{"compound": "cubic ZrPtGe", "space_group": "F4̄3m", "method": "PBE", "elastic constant C44 [GPa]": 74.17, "Poisson's ratio (Hill average)": 0.315, "longitudinal speed of sound in a polycrystal [km/s]": 4.780, "transverse speed of sound in a polycrystal [km/s]": 2.486, "elastic Debye temperature [K]": 305.1}
{"compound": "trigonal Hf₃V₂Se₁₀", "space_group": "P3̄m1", "system": "(0001) biaxial strain, ε = -3%", "method": "PBE+D3(BJ)", "volume [Å³ per atom]": 21.1}
{"compound": "monoclinic In₃Al₃P₂As₄", "space_group": "Cm", "system": "(010) biaxial strain, ε = -0.8%", "method": "PBEsol+D3", "mean electron mass [electron masses]": 0.08}
{"compound": "tetragonal In₅GaBi₆", "space_group": "P4̄m2", "system": "biaxially strained by +1.5% in the (100) plane, cell otherwise fixed", "method": "PBEsol", "remark": "doubtful", "density of states within about 0.4 eV of the Fermi level [states/eV per atom]": 0.281, "energy relative to the unstrained cell [meV/atom]": 2.991}
{"compound": "SnSiO4", "space_group": "P21", "method": "PBE", "calculated band gap [eV]": 2.64}
{"compound": "hexagonal ordered W₀.₅Mo₀.₅S₂", "space_group": "P6̄m2", "system": "+1.5% strain applied along the [0001] axis", "method": "GW (G0W0 from LDA)", "calculated band gap [eV]": 1.44, "measured": "unstrained W0.5Mo0.5S2 (alloy, P63/mmc): band gap 1.4 eV (photoluminescence at ambient conditions)"}
{"compound": "trigonal YYbAl₂O₆", "space_group": "P3̄m1", "system": "strained +2.4% in shear between [11̄00] and [0001]", "method": "r2SCAN", "remark": "4f levels left out", "calculated smallest direct gap [eV]": 4.742}
{"compound": "CaZnFe4O8", "space_group": "R3m", "system": "-4.5% uniaxial strain along [1-100]", "method": "LDA", "remark": "doubtful: the cells may differ in a second way, such as a distortion that only some of them made, so their differences needn't come from the stated change", "net moment [μB per atom]": 0.55}
{"compound": "Sr2RuNbO6", "space_group": "I4/m", "system": "+0.75% biaxial strain in the (001) plane", "method": "PBEsol+D3(BJ)-ATM", "volume [Å³ per atom]": 12.3}
{"compound": "CrVO4-type PVO₄", "system": "(001) biaxial strain, ε = -1.5%", "method": "r2SCAN", "volume [Å³ per atom]": 10.6, "measured": "unstrained PVO4 (Cmcm): volume 10.65 Å³/atom (diffraction)"}
{"compound": "CuAu-ordered Ga2AsSb", "space_group": "P-4m2", "system": "+1.2% biaxial strain in the (001) plane", "method": "PBEsol", "energy relative to the unstrained cell [meV/atom]": 1.974, "mean in-plane stress, positive in tension [GPa]": 1.043}
{"compound": "hexagonal ordered ScIn₀.₅Al₀.₅O₃", "space_group": "P6̄m2", "system": "pressure: 16 GPa", "method": "r2SCAN", "mean electron mass [electron masses]": 0.67}
{"compound": "hexagonal ordered NbS₁.₅Se₀.₅", "space_group": "P6̄m2", "system": "P3m1 ordering, 15% unlike pairs", "method": "LDA", "remark": "doubtful: it includes the strain energy of another functional's geometry", "energy of formation [eV per atom]": -1.15}
{"compound": "orthorhombic SiCO₄", "space_group": "Cmmm", "system": "pressure: 2 GPa", "method": "PBE+D3(BJ)", "longest distance from O to its first shell of neighbours [Å]": 1.670, "change in volume [%]": -2.914}
{"compound": "monoclinic ordered Sc₀.₅In₀.₂₅Ga₀.₁₂₅Al₀.₁₂₅N", "space_group": "Cm", "system": "+3% strain applied along the [010] axis", "method": "PBEsol", "volume [Å³ per atom]": 11.2}
{"compound": "MgZn", "space_group": "Pm-3m", "method": "PBE", "energy of formation [eV per atom]": -0.07, "measured": "MgZn (phase not stated): formation enthalpy -17.6 kJ/mol, or -0.0912 eV/atom"}